At the SevenNet-l3i5 (machine-learned potential) level, CuMnO2 (space group C2/m) (-1.5% uniaxial strain along [010]) shows a V/N of 12.1 Å^3/atom. Measurements on unstrained CuMnO2 (C2/m) find a volume of 11.38 Å³/atom (diffraction).